Calculated properties

O3-type sodium cobalt oxide (11-20), t_film = 5.9 Å; DFT-PBE; ionisation energy: 3.37 eV
hexagonal lanthanum oxide (0001) (#164), t_film = 6.0 Å; HSE06@PBE; ionisation energy: 6.68 eV
wurtzite gallium antimonide (11-20), t_film = 8.6 Å; DFT (LDA); ionisation energy: 4.97 eV; vs experiment: GaSb (F-43m): ionisation energy 4.8 eV (photoemission threshold)
CO4Si (010) (#9), t_film = 11.7 Å; PBE+D3; ionisation energy: 8.45 eV
tetradymite-type Sb2SeTe2, nanosheet, 1 monolayer; HSE06+D3(BJ); ionisation energy: 5.12 eV
wurtzite gallium arsenide (10-10) (#186), t_film = 3.5 Å; rSCAN; ionisation energy: 5.57 eV; vs experiment: GaAs (F-43m): ionisation energy 5.5 eV (sum of gap and electron affinity)
ordered Ga0.8Al0.2P0.2As0.8 (100) (#44), t_film = 4.0 Å; DFT-PBEsol; ionisation energy: 5.37 eV
ordered Ga0.5In0.5P0.5Sb0.5 (11-20) (#160), t_film = 4.2 Å; DFT-PBEsol; ionisation energy: 5.11 eV
ordered Hf0.5Ti0.5O2 (100) (#119), t_film = 5.9 Å; DFT-PBE; ionisation energy: 6.63 eV
AlSb (F-43m), (110) surface, 11.0 Å film; HSE06@PBE; ionisation energy: 5.16 eV; vs experiment: ionisation energy 5.22 eV ((110) face)
HfN2O2W (010) (#7), t_film = 15.1 Å; DFT-PBEsol; ionisation energy: 6.60 eV
vacancy-ordered double perovskite Rb2TeCl6 (Fm-3m), (111) surface, 18.3 Å film; DFT-r2SCAN; ionisation energy: 6.39 eV
CaAl2Si2-type As2BaCd2 (10-11), t_film = 10.6 Å; DFT-r2SCAN; ionisation energy: 3.86 eV
ordered Mg0.25Zn0.75O (11-20) (#156), t_film = 6.6 Å; r²SCAN+rVV10; ionisation energy: 6.01 eV
rhombohedral molybdenum disulfide, nanosheet, 3-layer slab; revPBE (remark: doubtful); ionisation energy: 5.30 eV; vs experiment: MoS2 (2H monolayer, P63/mmc): ionisation energy 6.02 eV (monolayer, UPS)
AlAsGa2Sb2 (11-20) (#156), t_film = 4.2 Å; DFT-r2SCAN; ionisation energy: 5.30 eV
ordered Mg0.5Zn0.5O (010) (#26), t_film = 22.4 Å; PBEsol+D3(BJ); ionisation energy: 5.04 eV
potassium yttrium sulfide KYS2 (#166), (11-20) surface, t_film = 8.1 Å; revPBE; ionisation energy: 4.58 eV
In2O3 (indium oxide) (#12), (100) surface, t_film = 11.6 Å; DFT-PBEsol; ionisation energy: 6.43 eV; vs experiment: In2O3 (Ia-3): ionisation energy 8.15 eV
zinc indium aluminum oxide ZnInAlO4 (#160), (11-20) surface, t_film = 6.6 Å; DFT-PBE; ionisation energy: 6.23 eV
BiS2Sc3Se2Te2, nanosheet; DFT (LDA) (remark: doubtful); ionisation energy: 6.01 eV
ordered GeS0.5Se0.5 (#26), nanosheet, 2-layer slab; rev-vdW-DF2 (remark: doubtful); ionisation energy: 4.76 eV; vs experiment: GeS0.5Se0.5 (alloy, Pnma): ionisation energy 5.6 eV (XPS)
ordered In0.2Ga0.8As0.8Sb0.2 (11-20) (#160), t_film = 8.3 Å; DFT-PBEsol; ionisation energy: 4.84 eV
ordered In0.6Ga0.2Al0.2As (11-20) (#160), t_film = 4.2 Å; TPSS; ionisation energy: 5.24 eV
Ga2AlBAs4 (P3m1), (11-20) surface, 7.7 Å film; PBE+D3(BJ); ionisation energy: 5.12 eV
KF (potassium fluoride) (#225), (001) surface, t_film = 21.3 Å; PBE+D4; ionisation energy: 6.01 eV; vs experiment: KF (Fm-3m): ionisation energy 10.44 eV (photoelectric threshold)
ordered As2S1.5Se1.5 (#8), nanosheet, 3-layer slab; PBE+D3(BJ) (remark: doubtful); ionisation energy: 4.79 eV
Ge2SbScSe5 (#156), nanosheet, 1 monolayer; rev-vdW-DF2 (remark: doubtful); ionisation energy: 6.34 eV
delta-GaSe (P63mc), sheet, 4 layers; HSE06@PBE; ionisation energy: 5.60 eV; vs experiment: GaSe (P-6m2): ionisation energy 5.4 eV (ultraviolet photoemission in ultrahigh vacuum)
C2HfSi (11-20) (#160), t_film = 6.6 Å; HSE06@PBE; ionisation energy: 4.18 eV
ordered InP0.5Sb0.5 (11-20) (#156), t_film = 6.6 Å; PW91; ionisation energy: 4.93 eV
stishovite (silica) (#136), (100) surface, t_film = 8.5 Å; HSE06@PBE; ionisation energy: 10.03 eV; vs experiment: SiO2 (amorphous): ionisation energy 9.4 eV